When Ni5Si (space group P-62m) (+2.25% uniaxial strain along [11-20]) is calculated with PET-MAD-S 1.6 (machine-learned potential), the cell volume per atom is 10.5 Å3/atom. When Al3B3N3SbP2 (space group P31m) is calculated with SCAN, the energy at which optical absorption first reaches 10 per micrometre is 2.850 eV, the 589 nm reflectivity is 25.96 %, the real part of the complex refractive index at 589 nm is 3.075, the Im(ñ) at 589 nm is 0.075, the real part of the complex refractive index at 193 nm is 2.537 and the Im(ñ) at 193 nm is 1.496. When HfTiSe2Te2 (space group C2/m) is calculated with HSE06 hybrid DFT (remark: doubtful: it includes the strain energy of another functional's geometry), the formation enthalpy is -1.15 eV atom⁻¹. When C2H6Zn (space group P21/c) (at 2 GPa) is calculated with r2SCAN+rVV10 (remark: doubtful), the m_h* (harmonic average over directions) is 1.743 m0. We ran DFT (PBEsol) on GaCo2Fe (space group P4/mmm) and found that its cell volume per atom is 11.2 Å3/atom. When GaCo2Fe (Fm-3m) is measured, the volume is 11.80 Å³/atom (diffraction). We ran r2SCAN meta-GGA on ZrW2C3 (space group Immm) and found that its cell volume per atom is 11.1 Å3/atom. When ZnAgAsO4 (space group I-4) is calculated with SevenNet-0 (machine-learned potential), the incompressibility is 46 GPa. We ran DFT (PBEsol) on Mn6C2O (space group P-421m) and found that its formation enthalpy is -0.20 eV atom⁻¹. When SrSbAsO6 (space group P312) is calculated with SCAN, the energy at which optical absorption first reaches 10 per micrometre is 4.806 eV, the 589 nm reflectivity is 9.272 %, the real part of the complex refractive index at 589 nm is 1.876, the Im(ñ) at 589 nm is 0.000, the real part of the complex refractive index at 193 nm is 1.837 and the Im(ñ) at 193 nm is 0.481. We ran MACE-MPA-0 (machine-learned potential) on MgSr4O5 (space group I4/m) and found that its formation enthalpy is -2.72 eV atom⁻¹. When Sn2CdPbSe4 (space group P2/m) is calculated with PET-OMAD-S (machine-learned potential), the Hill-averaged shear modulus G_H is 20.68 GPa, the modulus of elasticity (Hill average) is 55.10 GPa, the Poisson's ratio (Hill) is 0.332, the polycrystalline longitudinal elastic wave velocity v_l is 3.425 km/s, the v_t (polycrystal) is 1.718 km/s and the Debye temperature from elastic wave velocities is 194.0 K. We ran optPBE-vdW on Pd5Ni2 (space group C2/m) and found that its calculated bandgap energy is 0.00 eV. When Ru2Ta3CN4 (space group P3m1) is calculated with WC, the cell volume per atom is 10.6 Å3/atom. When ScIn2Ga2N5 (space group R3m) is calculated with PET-OMat-S (machine-learned potential), the Hill-averaged shear modulus G_H is 60.89 GPa, the modulus of elasticity (Hill average) is 158.8 GPa, the single-crystal elastic constant C11 is 229.3 GPa, the single-crystal elastic constant C12 is 87.66 GPa, the single-crystal elastic constant C13 is 76.45 GPa and the single-crystal elastic constant C33 is 276.5 GPa. When C5H5Br2N (space group Pca21) (at 3 GPa) is calculated with HSE06+D3(BJ), the calculated minimum vertical band gap is 3.349 eV. When C4H24F12N12Zr2 (space group P-1) is calculated with HSE06 hybrid DFT (remark: doubtful: this method may have relaxed the cell to another structure than the given one), the calculated minimum vertical band gap is 6.886 eV and the m_h* (harmonic average over directions) is 7.597 m0. When RhW5 (space group P4/mmm) (on the lattice of Cr5Rh) is calculated with PBEsol+SOC, the DOS near E_F (about ±0.2 eV) is 0.744 states/eV per atom. We ran DFT (PBEsol) on Sn2MgSe3 (space group C2/m) (C2/m order) and found that its formation enthalpy is -0.68 eV atom⁻¹. We ran MS2 on SnHfO4 (space group P-4m2) and found that its calculated minimum vertical band gap is 2.468 eV. We ran r2SCAN+D4 on In4SiS3 (space group Pmmm) and found that its calculated bandgap energy is 0.00 eV. When NiCo6Fe2Lu3 (space group R-3m) is calculated with DFT (PBEsol), the DOS near E_F (about ±0.4 eV) is 1.254 states/eV per atom, the spin polarization around the Fermi energy is -43.92 % and the highest spin moment of any atom is 2.311 Bohr magnetons. When Bi2Ca3 (space group R-3c) is calculated with HSE06 hybrid DFT, the calculated bandgap energy is 1.30 eV. When Ga4NP2Sb (space group Pm) is calculated with HSE06 hybrid DFT (remark: doubtful: it includes the strain energy of another functional's geometry), the formation enthalpy is -0.15 eV atom⁻¹. When Al5Ni3PtRu (space group P4mm) is calculated with PET-OMat-S (machine-learned potential), the cell volume per atom is 12.9 Å3/atom.